{"formula": "t-ZrO2", "xc": "MS-B86bl", "cell volume per atom [A^3/atom]": 11.6, "experiment": "volume = 11.13 Å³/atom (diffraction)"}
{"formula": "InRhPtSc", "sg": "F-43m, no. 216", "xc": "MACE-MPA-0 (machine-learned potential)", "remark": "without LO-TO splitting", "highest Γ-point phonon frequency [cm^-1]": 198}
{"formula": "PdNiRh4La2B2", "sg": "I4/mmm, no. 139", "case": "-1.5% uniaxial strain along [001]", "xc": "r2SCAN", "frequency of the lowest Γ-point optical mode (negative values denote imaginary frequencies) [cm^-1]": 42.00}
{"formula": "periclase (MgO)", "case": "+1.6% uniaxial strain along [110]", "xc": "PBEsol", "cell volume per atom [A^3/atom]": 9.5, "experiment": "unstrained MgO (Fm-3m): volume = 9.34 Å³/atom (300 K, diffraction)"}
{"formula": "Ca2SrHf2O7", "sg": "I4/mmm", "xc": "r2SCAN+D3(BJ)", "remark": "without LO-TO splitting", "highest Γ-point phonon frequency [cm^-1]": 770}
{"formula": "InHSe", "sg": "P-1, no. 2", "xc": "LDA", "remark": "doubtful: it relaxed to a cell whose proportions differ from the given one's by over 8%", "formation energy from the elements [eV/atom]": -0.35}
{"formula": "YRbTe2", "sg": "R3m, no. 160", "xc": "PET-OMat-S (machine-learned potential)", "remark": "without LO-TO splitting", "highest Γ-point phonon frequency [cm^-1]": 173}
{"formula": "MgGeN2", "sg": "R-3m", "xc": "r2SCAN0", "calculated band gap [eV]": 4.85, "experiment": "MgGeN2 (Pna21): band gap = 4.28 eV (film, optical transmittance)"}
{"formula": "MoScN3", "sg": "Pmc2_1, no. 26", "xc": "r2SCAN", "formation energy from the elements [eV/atom]": -0.95}
{"formula": "MgPb3S4", "sg": "Amm2, no. 38", "xc": "PBEsol", "remark": "doubtful", "average high-frequency dielectric constant": 12.47, "direction-averaged n(0)": 3.531}
{"formula": "CoAuSr2Si2", "sg": "P-4m2, no. 115", "xc": "HSE12s", "remark": "not the ground state", "calculated band gap [eV]": 0.00}
{"formula": "HfTiGe2Te2", "sg": "P4mm", "xc": "PBEsol", "formation energy from the elements [eV/atom]": -0.69}
{"formula": "In3NPSb", "sg": "P3m1, no. 156", "xc": "HISS", "calculated band gap [eV]": 0.00}
{"formula": "CdLiRbO2", "sg": "P3m1, no. 156", "xc": "r2SCAN", "cell volume per atom [A^3/atom]": 15.5}
{"formula": "NiMgO2", "sg": "I4_1/amd, no. 141", "case": "+2% biaxial strain in the (001) plane, other dimensions held", "xc": "MACE-MPA-0 (machine-learned potential)", "remark": "not the ground state; without LO-TO splitting", "highest Γ-point phonon frequency [cm^-1]": 422}
{"formula": "MgLa3Y2", "sg": "P4/mmm", "xc": "LDA", "calculated band gap [eV]": 0.00}
{"formula": "ZnPdZr4", "sg": "P4/mmm, no. 123", "xc": "SOGGA", "cell volume per atom [A^3/atom]": 19.4}
{"formula": "InBi", "sg": "P4/nmm", "case": "+2.4% biaxial strain in the (001) plane", "xc": "PBEsol", "remark": "without LO-TO splitting", "highest Γ-point phonon frequency [cm^-1]": 108}
{"formula": "GeCO2Cl", "sg": "C2/m, no. 12", "xc": "r2SCAN", "remark": "without LO-TO splitting", "highest Γ-point phonon frequency [cm^-1]": 1695}
{"formula": "WTlLu5O12", "sg": "P1, no. 1", "xc": "r2SCAN", "cell volume per atom [A^3/atom]": 13.0}
{"formula": "SnPdSc", "sg": "F-43m, no. 216", "xc": "MACE-MPA-0 (machine-learned potential)", "formation energy from the elements [eV/atom]": -0.84}
{"formula": "Hf6TaNbAl4", "sg": "C2/m", "xc": "PBEsol", "polycrystalline P-wave velocity [km s⁻¹]": 4.456, "aggregate shear-wave velocity VS [km s⁻¹]": 2.411, "Debye temperature ΘD from the average sound velocity [K]": 302.4}
{"formula": "Zn3CdSe4", "sg": "Pmm2, no. 25", "xc": "r2SCAN+D3(BJ)", "remark": "doubtful: it includes the strain energy of another functional's geometry", "formation energy from the elements [eV/atom]": -0.79}
{"formula": "Sn2Si3Ge5", "sg": "R3m, no. 160", "xc": "LDA", "polycrystalline shear modulus in the Voigt-Reuss-Hill approximation [GPa]": 46.24, "Hill Young's modulus EH [GPa]": 113.6, "elastic constant C11 [GPa]": 132.6, "elastic constant C12 [GPa]": 39.70, "elastic constant C13 [GPa]": 32.69, "elastic constant C33 [GPa]": 153.3}
{"formula": "Sn3Ge8Si", "sg": "P3m1, no. 156", "xc": "r2SCAN", "cell volume per atom [A^3/atom]": 25.5}
{"formula": "RbCsTeF6", "sg": "P3, no. 143", "case": "-1% biaxial strain in the (0001) plane", "xc": "r2SCAN+SOC", "cell volume per atom [A^3/atom]": 18.6}
{"formula": "CaSr2BaTe4", "sg": "P2/m, no. 10", "case": "+0.5% biaxial strain in the (100) plane", "xc": "rev-vdW-DF2", "calculated min. direct gap [eV]": 1.565}
{"formula": "SnCu2MgSeTe3", "sg": "Cm, no. 8", "xc": "PBEsol", "formation energy from the elements [eV/atom]": -0.31}
{"formula": "orthorhombic tridymite (SiO2)", "sg": "C2221", "xc": "PBEsol", "frequency of the lowest Γ-point optical mode (negative values denote imaginary frequencies) [cm^-1]": 40.92}
{"formula": "CaY2Pt3", "sg": "P4/mmm", "xc": "PET-MAD-S 1.6 (machine-learned potential)", "cell volume per atom [A^3/atom]": 21.3}
{"formula": "InNiBa", "sg": "P6_3/mmc, no. 194", "xc": "r2SCAN", "formation energy from the elements [eV/atom]": -0.16}
{"formula": "AuAg2Li3F6", "sg": "C2/m, no. 12", "xc": "HISS+SOC", "CBM effective mass [m_0]": 2.28}